Computed values

formula, space group, case, theory, result, measured
(100)-oriented Ge2Mg2NiZn surface, #115, treated as non-magnetic, PBEsol, WF 3.9 eV, -
Pt2SeS, P-4m2, -, HSE06, calculated smallest valence-to-conduction band separation at the same k-point 1.53 eV; mass per unit volume 10.37 g cm⁻³; E_hull (compound itself excluded from the hull) 16 meV/atom, -
MgHgSe2, I-42d, -, r2SCAN, modulus of rigidity 15 GPa; E 42 GPa, -
AsN3Y2, #8, -, TASK, calculated Eg^dir − Eg (TASK) 1.08 eV, -
(10-14)-oriented dolomite-type B2MgO6Sn surface, -, -, r2SCAN, valence band maximum below the vacuum level 7.1 eV, -
Be2Ge3O8, Pmn21, temperature: 300, r2SCAN, "r2SCAN BTE 4ph share of heat-carrying phonon scattering at T = 300 K 2.0 %; MFP below which phonons contribute 50% of κ_lat at 300 K (r²SCAN, BTE) 75.2 nm", -
Co2Ni6Zn, #71, -, r2SCAN, calculated bandgap 0.0 eV, -
Cs2GaLuO4, #1, -, r2SCANh, E_f -2.4 eV per atom, -
Bi3CaGe3O24Sb5, #143, -, r2SCAN, mass per unit volume 6.68 g cm⁻³; E_hull (compound itself excluded from the hull) 14 meV/atom; crystal binding energy relative to isolated atoms 4.53 eV per atom, -
InO6SbSr2, #14, -, HSE06, calculated smallest valence-to-conduction band separation at the same k-point 3.69 eV; calculated energy gap including spin-orbit interaction 3.63 eV; mass per unit volume 6.33 g cm⁻³; E_hull (compound itself excluded from the hull) -39 meV/atom, "band gap = 4.2 eV (powder, diffuse reflectance), optical gap = 4.0 eV (roughly, leaving aside a weak absorption at lower energies, at room temperature, by diffuse reflectance, on a powder); InO6SbSr2 (cubic, Fm-3m): density = 6.34 g/cm³"
GePtS, #29, -, r2SCAN, incompressibility 147 GPa, -
GeNi5O8, #166, -, r2SCAN+U, mean atomic volume 10 Å³ per atom, -
GeNa2Sn4Zn, #9, "temperature: 600, bands: hse06, carriers: holes, doping: 19", "strained cells' levels (r2SCAN, without spin-orbit coupling)", valence-band deformation potential 0.9 eV, -
Bi12O20Ti, #197, "gap: HSE06, wavelength: 589, thickness: 500", "r2SCAN with spin-orbit coupling, by independent particles and with the shift to HSE06's gap, at long wavelengths", "long-wavelength refractive index (IPA + SOC) 2.38; static birefringence Δn (IPA, with SOC) 0.000", -
CoFe2Pt, #123, -, r2SCAN, incompressibility 206 GPa, -
Bi3O12Y5, #229, -, r2SCAN, E_f -2.8 eV per atom, -
Al2Be4O7, #160, -, r2SCAN, mass per unit volume 3.28 g cm⁻³; E_hull (compound itself excluded from the hull) 142 meV/atom; crystal binding energy relative to isolated atoms 6.22 eV per atom, -
BeMgO8Ti2V2, #4, -, r2SCAN+U, E_f -2.9 eV per atom, -
Zn2Al7Zr21N33, Cm, -, r2SCAN, incompressibility 216 GPa, -
ordered ZnSe0.2S0.8, #82, temperature: 300, r2SCAN, "lattice thermal conductivity along the most conductive direction at 300 K (BTE, r2SCAN) 23.85 W/m-K; isotopically pure average lattice thermal conductivity at 300 K (r2SCAN, BTE) 24.81 W/m-K; r2SCAN BTE 4ph share of heat-carrying phonon scattering at T = 300 K 16.0 %; MFP below which phonons contribute 50% of κ_lat at 300 K (r²SCAN, BTE) 251.0 nm; κ_lat along the a axis at 300 K from the phonon Boltzmann equation in r2SCAN 23.85 W/m-K; lattice thermal conductivity along the b axis at 300 K (BTE, r2SCAN) 23.85 W/m-K", -
Al6N5, #156, -, r2SCAN, E_f -1.4 eV per atom, -
AlLi3N4Y2, #164, -, HSE06, calculated smallest valence-to-conduction band separation at the same k-point 2.56 eV, -
Ag2AuRhS4, #10, temperature: 300, "Boltzmann equation in PET-MAD, on a structure that the potential relaxed and DFT didn't", "average lattice thermal conductivity at 300 K from the Boltzmann transport equation with a machine-learned potential 6.10 W/m-K; lattice contribution to the thermal conductivity at 300 K, maximum over all directions (Boltzmann transport, machine-learnt potential) 9.13 W/m-K; LTC in the most thermally resistive direction at 300 K from the phonon Boltzmann equation with MLIP force constants 3.45 W/m-K; κL,max/κL,min at 300 K (MLIP, BTE) 2.65; directionally averaged lattice thermal conductivity κL of the isotopically pure crystal at 300 K from the phonon BTE with an ML potential 6.16 W/m-K; phonon ⟨Γ/ω⟩ at 300 K (MLIP, BTE) 1.30 %", -
In2S3, #151, -, r2SCAN, modulus of rigidity 31 GPa; E 76 GPa, -